Within WC, a neutral S(i) center in tetragonal ordered Cd0.5Zn0.5S in P-4m2, tetragonal (32-atom cell, from the pure elements) (remark: doubtful: it includes the strain energy of another functional's geometry) is found to have a formation energy of 1.51 eV.

A neutral Pt vacancy in Ti3Pt2PdZn2Al in Amm2 (27-atom cell) was studied in HSE06, where its density of states within about 0.4 eV of the Fermi level equals 0.543 states/eV per atom.

Within r²SCAN+rVV10, monoclinic Ni3PtSi4 in P2_1/m, monoclinic is found to have a density of states within about 0.4 eV of the Fermi level of 0.271 states/eV per atom.

The (100) surface of SrMg2SnSi in I4mm (6.9 Å film) was studied in r²SCAN+D3(BJ)-ATM+SOC, where its surface energy equals 1.02 J/m².

Within r²SCAN+SOC, monoclinic Sc5As4Se in C2/m, monoclinic is found to have a density of states within about 0.4 eV of the Fermi level of 0.224 states/eV per atom.

A neutral In vacancy (site 2 of 2) in MnIn2HfO6 in R3 (40-atom cell) was studied in PBEsol, where its net spin moment of the cell equals 17 μB and its largest spin moment on one atom equals 4.276 μB.

Within PET-OMat-S (machine-learned potential), a (100)-oriented surface of monoclinic Al3Pt2Sr2 in C2/m, monoclinic (9.7 Å film) is found to have a surface energy of 0.88 J/m².

Within PBEsol+D3(BJ), a neutral Sr(i) center in trigonal Ag2SrTe2 in P-3m1, trigonal (45-atom cell) is found to have a theoretical widest gap near the Fermi level of 0.662 eV and a theoretical gap between filled and empty levels of 0.000 eV.

A (110)-oriented surface of tetragonal NiCo4 in I4/m, tetragonal (3.9 Å film) was studied in PBEsol+SOC, where its work function equals 4.38 eV.

A neutral V(Ir) center in tetragonal NiIrY2B2N2 in P-4m2, tetragonal (32-atom cell, from the pure elements) was studied in r2SCAN, where its formation energy equals 3.34 eV.

Within PET-MAD-S 1.6 (machine-learned potential), a neutral In(Pd) center (site 1 of 4) in tetragonal In2CuPd9 in P4/mmm, tetragonal (24-atom cell, from the pure elements) is found to have a formation energy of -1.68 eV.

Within HSE06, a slab model of the (11-20) surface of ScKSe2 (about 14 Å thick (on the ordered crystal's own axes), with Rb for the outermost K) is found to have an electron affinity of 2.15 eV.

Within PBEsol, N substituting for O (site 2 of 3) in Sr2TiPbO6 in P21/c (1 in 24) is found to have a substitution energy of 5.06 eV.

Within r2SCAN, a Mg(W) center in hexagonal WSi2 (1 in 9) is found to have a lattice constant a of 4.635 Å, a lattice constant c of 6.555 Å, a mean distance from the doped site to its 10 nearest neighbours of 2.653 Å and a change in volume per atom of 1.565 %.

An isolated sheet of tetragonal ZnSr2O2I2 in I4/mmm, tetragonal (3 layers) was studied in rVV10, where its electron effective mass equals 0.31 electron masses.

rhombohedral Ga4Ir2Sc in R-3m, rhombohedral was studied in TASK, where its density of states within about 0.2 eV of the Fermi level equals 0.385 states/eV per atom.

A (110)-oriented surface of orthorhombic Li2SiO3 in Cmc2_1, orthorhombic (9.3 Å film) was studied in r2SCAN, where its electron affinity equals 1.07 eV.

Within HSEsol, a neutral Mo(V) center in rhombohedral MoVTaC2 in R3m, rhombohedral (35-atom cell) is found to have a density of states within about 0.4 eV of the Fermi level of 0.479 states/eV per atom.

Within PET-OMat-S (machine-learned potential), La5PtZn4 in P4/mmm is found to have a volume of 26.3 Å³ per atom.

Within r2SCAN, a (100)-oriented surface of tetragonal VTa2Si2 in P4/mbm, tetragonal (9.7 Å film) is found to have a theoretical band gap of 0.00 eV.

A neutral Si(Co) center in orthorhombic Co4ZrHf2Si4 in Immm, orthorhombic (33-atom cell, from the pure elements) was studied in MACE-MPA-0 (machine-learned potential), where its formation energy equals 0.78 eV.

The (11-20) surface of CsYCdBr6 in P312 (7.2 Å film) was studied in HSE06, where its surface energy equals 0.10 J/m².

cubic NiSbS in P2_13, cubic was studied in PBEsol, where its volume equals 16.7 Å³ per atom. In experiments on NiSbS (P213), the volume is 17.41 Å³/atom (diffraction).

Within HISS, a (100)-oriented surface of tetragonal NbTbBa2O6 in I4/m, tetragonal (5.9 Å film) is found to have an electron affinity of 1.11 eV.

Within OFR2, cubic Rh3Cr in Pm-3m, cubic is found to have a density of states within about 0.4 eV of the Fermi level of 1.003 states/eV per atom, a spin polarisation near the Fermi level of 28.59 % and a largest spin moment on one atom of 2.089 μB.

A neutral V(Al) center (site 4 of 6) in monoclinic Al6Cu2AgNi in Cm, monoclinic (30-atom cell, from the pure elements) was studied in r²SCAN+rVV10, where its formation energy equals 0.96 eV.

monoclinic Al3InP3Sb in Cm, monoclinic was studied in vdW-DF2, where its theoretical band gap equals 0.37 eV.

A (101)-oriented surface of tetragonal Pr2O2Te in I4/mmm, tetragonal (3.8 Å film) was studied in PBEsol+SOC, where its magnetic moment equals 0.79 μB per atom.

Within r²SCAN+D3(BJ), monoclinic MoW4S7Se3 in Cm, monoclinic (remark: doubtful) is found to have an electron effective mass of 0.60 electron masses.

monoclinic Ga2B3N3As2 in Cm, monoclinic was studied in PBEsol+D3(BJ), where its density of states within about 0.4 eV of the Fermi level equals 0.155 states/eV per atom.

A neutral Nb-on-Ga antisite in TiNbGaC in P-3m1 (32-atom cell) was studied in PBEsol, where its density of states within about 0.4 eV of the Fermi level equals 0.451 states/eV per atom.

orthorhombic Ir5Ta in Cmmm, orthorhombic was studied in r²SCAN+rVV10 (remark: doubtful: it includes the strain energy of another functional's geometry), where its formation energy equals -0.46 eV per atom.